DFT results

rock-salt silver monochloride (space group Fm-3m), at p = 2 GPa / DFT-PBE / volume 21.3 Å³ per atom [lab value: AgCl (Fm-3m) at ambient pressure: volume 21.33 Å³/atom (diffraction)]
Si (space group C2/m), +1.2% uniaxial strain along [100] / GFN1-xTB (tight binding) / volume 23.0 Å³ per atom [lab value: unstrained Si (Fd-3m): volume 20.02 Å³/atom (300 K, diffraction)]
Ga2BiLaO6 (space group I-42m) / DFT (r2SCAN) / volume 11.6 Å³ per atom
AlV2O4 (space group Fd-3m), started as Fd-3m / DFT (LDA) (remark: doubtful) / volume 9.2 Å³ per atom [lab value: volume 9.82 Å³/atom (diffraction)]
rock-salt aluminum monophosphide / DFT (r2SCAN) / volume 16.0 Å³ per atom
AuCoCu2P2 (space group Pmn2_1) / PET-OMat-S (machine-learned potential) / volume 14.3 Å³ per atom
Na4AuBiS4 (space group C2/m), -1.2% uniaxial strain along [010] / PET-MAD-S 1.6 (machine-learned potential) / volume 24.3 Å³ per atom
AlB2N3 (space group Cm), at 12 GPa / DFT (LDA) / volume 8.1 Å³ per atom
NiRe5 (space group Cmmm), at p = 7.5 GPa / SevenNet-l3i5 (machine-learned potential) / volume 14.1 Å³ per atom
InSc2N3 (space group P-3m1), biaxial ε_∥ = +2%, (0001) plane / CHGNet 0.3.0 (machine-learned potential) / volume 12.2 Å³ per atom
β-quartz germanium(IV) oxide, at p = 4 GPa / DFT-PBE / volume 16.1 Å³ per atom [lab value: GeO2 (P42/mnm) at ambient pressure: volume 9.21 Å³/atom (diffraction)]
TiW2Ta2 (space group Cm), -2.4% uniaxial strain along [001] / EAM (force field) / volume 16.8 Å³ per atom
CuInSe2 (copper indium selenide) (space group R3m), biaxial ε_∥ = -1.5%, (10-10) plane / DFT-PBE / volume 25.0 Å³ per atom [lab value: unstrained CuInSe2 (I-42d): volume 24.24 Å³/atom (diffraction)]
Cd3ZnSe4 (space group Pm) / DFT (r2SCAN) / volume 27.1 Å³ per atom
Sc2GeSiO7 (space group Cm), biaxial ε_∥ = +1.6%, (001) plane / DFT-PBEsol / volume 12.1 Å³ per atom
YIn2Cu3O6 (space group C2/m), +1.2% uniaxial strain along [001] / DFT-PBEsol / volume 14.2 Å³ per atom